DFT results

compound	space group	system	experiment	functional	calculated lowest direct band-gap energy E_dir [eV]
(11-20)-oriented CdZnSSe surface	P3m1	slab thickness = 6.1 Å	Cd0.5Zn0.5S0.5Se0.5 (wurtzite, P63mc): band gap = 2.45 eV (film, 300 K, optical transmission)	PBE0@PBE	3.834
stannic oxide	-	(100) film, approximately 12 Å thick, with S on the outermost O sites	-	HSE06	0.685